GGA-PBEsol gives 211 MAX phase AlCTi2 (-1.5% (0001) biaxial strain) an electron-phonon resistivity at 300 K of 11.1 uOhm cm. Experimentally, unstrained AlCTi2 (P63/mmc) has a resistivity of 40 μΩ cm (ceramic).

GGA-PBEsol gives L12 Pd3Ti (with the lattice vectors of TiZn3) an electron-phonon resistivity at 300 K of 11.3 uOhm cm.

GGA-PBEsol gives elemental barium in Im-3m an electron-phonon resistivity at 300 K of 30.3 uOhm cm. Experimentally, Ba (Im-3m) has a resistivity of 36 μΩ cm (293 K).

GGA-PBEsol gives AlNTi2 in P6_3/mmc an electron-phonon resistivity at 300 K of 18.1 uOhm cm. Experimentally, it has a resistivity of 35.002 μΩ cm (MAX phase, polycrystal, conductivity of a pellet).

GGA-PBEsol predicts that CuRh in P-3m1 (with the lattice vectors of RuRh) has an electron-phonon resistivity at 300 K of 13.0 uOhm cm.

GGA-PBEsol gives AlCu in P6_3/mmc an electron-phonon resistivity at 300 K of 8.1 uOhm cm. In experiments on AlCu (C2/m), the resistivity is 11.4 μΩ cm.

r2SCAN meta-GGA gives CHfMo in P3m1 (remark: doubtful) an electron-phonon resistivity at 300 K of 134.4 uOhm cm.

GGA-PBEsol predicts that hafnium(III) nitride in P6_3/mmc (with the lattice vectors of NbN) has an electron-phonon resistivity at 300 K of 10.7 uOhm cm. Experimentally, unstrained HfN (Fm-3m) has a resistivity of 33 μΩ cm (295 K, handbook value).

GGA-PBEsol predicts that B2 osmium monosilicide (remark: doubtful) has an electron-phonon resistivity at 300 K of 4.0 uOhm cm.

GGA-PBEsol gives C15 W2Zr (-0.5% (110) biaxial strain) an electron-phonon resistivity at 300 K of 11.3 uOhm cm.

GGA-PBEsol predicts that CdSr in Pm-3m has an electron-phonon resistivity at 300 K of 20.2 uOhm cm.

GGA-PBEsol gives AlCNbP in P3m1 an electron-phonon resistivity at 300 K of 24.5 uOhm cm.

GGA-PBEsol predicts that beta-elemental tin in I4_1/amd (+0.8% (001) biaxial strain) has an electron-phonon resistivity at 300 K of 9.9 uOhm cm. Measurements on unstrained Sn (white, I41/amd) find a resistivity of 11 μΩ cm (298 K).

r2SCAN meta-GGA predicts that MoGeSi in I4mm (remark: doubtful) has an electron-phonon resistivity at 300 K of 17.7 uOhm cm.

GGA-PBEsol gives rock-salt SnAs in Fm-3m an electron-phonon resistivity at 300 K of 7.5 uOhm cm. In the lab, it shows a resistivity of 50 μΩ cm (298 K).

GGA-PBEsol predicts that B11 AgZr in P4/nmm (+1.2% [110] uniaxial strain) has an electron-phonon resistivity at 300 K of 15.2 uOhm cm.

r2SCAN meta-GGA gives epsilon-hafnium(II) hydride in I4/mmm (-0.8% (001) biaxial strain) an electron-phonon resistivity at 300 K of 14.8 uOhm cm.

r2SCAN meta-GGA gives rock-salt scandium monoselenide (remark: doubtful) an electron-phonon resistivity at 300 K of 86.5 uOhm cm.

GGA-PBEsol predicts that rock-salt zirconium(III) nitride ([110]–[001] shear strain: +2.25%) has an electron-phonon resistivity at 300 K of 11.4 uOhm cm. In experiments on unstrained ZrN (cubic (A1), Fm-3m), the resistivity is 13.6 μΩ cm.

r2SCAN meta-GGA predicts that alpha-zirconium in P6_3/mmc has an electron-phonon resistivity at 300 K of 42.0 uOhm cm. In experiments on it, the resistivity is 41 μΩ cm (293 K, soft).

r2SCAN meta-GGA gives hexagonal tungsten monocarbide in P-6m2 (at 7.5 GPa) an electron-phonon resistivity at 300 K of 11.6 uOhm cm. In experiments on WC (δ-WC, hexagonal, P-6m2) at ambient pressure, the resistivity is 20 μΩ cm.

GGA-PBEsol predicts that CaIn2 in P63/mmc has an electron-phonon resistivity at 300 K of 26.1 uOhm cm.

r2SCAN meta-GGA gives NbN in P-62m an electron-phonon resistivity at 300 K of 14.5 uOhm cm. When NbN (cubic, Fm-3m) is measured, the resistivity is 58 μΩ cm.

GGA-PBEsol gives CHfOZr in P3m1 an electron-phonon resistivity at 300 K of 43.0 uOhm cm.